Experiment gives MoGe2 (Pnma) a volume of 15.65 Å³/atom (diffraction). When MoGe2 (Fddd) is calculated with r²SCAN, the volume is 15.3 Å³/atom. When Y2Sc2Se3S (Pm) is calculated with HISS, the volume is 21.3 Å³/atom. In the lab, CaGa2O4 (P21/c) shows a volume of 13.29 Å³/atom (diffraction). When CaGa2O4 (Cmcm, #63) is calculated with r²SCAN+D3(BJ)-ATM, the volume is 10.3 Å³/atom. When ordered Al0.25Ga0.75O (C2, #5) is calculated with LDA, the volume is 13.1 Å³/atom. We ran HSE06 on Ag2PbSiS2Se2 (C2) and found that its electron effective mass is 0.58 m_e. When Pb6CdSTe6 (R3m, #160) (+0.75% biaxial strain in the (0001) plane) is calculated with MACE-MPA-0 (machine-learned potential) (remark: without LO-TO splitting), the highest zone-center phonon is 203 cm-1. When KBiTe2 (R3m, #160) is calculated with LDA, the formation energy is -0.60 eV/atom. When Cs2LiAgThO4 (Cm, #8) is calculated with PBEsol (remark: without LO-TO splitting), the highest zone-center phonon is 591 cm-1. We ran HSE06 on Sr4As2HBr (R-3m, #166) and found that its calculated smallest direct gap is 2.329 eV. We ran PBEsol on BaCdPt2In (F222, #22) (remark: doubtful: it relaxed to a cell whose proportions differ from the given one's by over 8%) and found that its volume is 23.3 Å³/atom. We ran HISS on NbVB8 (C2/m, #12) (at 3 GPa) and found that its density of states within about 0.2 eV of the Fermi level is 0.247 states/eV per atom. We ran r²SCAN on In2Ga4PBi5 (P3m1, #156) and found that its volume is 31.9 Å³/atom. When RhZr2 (I4/mcm) is calculated with HISS (remark: without LO-TO splitting), the highest zone-center phonon is 214 cm-1. We ran PET-MAD-S 1.6+D3(BJ) (machine-learned potential) on Fr2Cs3RbH6 (Cm, #8) and found that its volume is 31.1 Å³/atom. Experiment gives unstrained ZnSe0.5Te0.5 (alloy, F-43m) a band gap of 2.12 eV. When ordered ZnSe0.5Te0.5 (R3m, #160) (+2% biaxial strain in the (0001) plane) is calculated with r²SCAN0, the calculated smallest direct gap is 2.455 eV. We ran r²SCAN+D3(BJ)-ATM on YGaN2 (P2/m) (remark: doubtful: it includes the strain energy of another functional's geometry) and found that its formation energy is -0.98 eV/atom.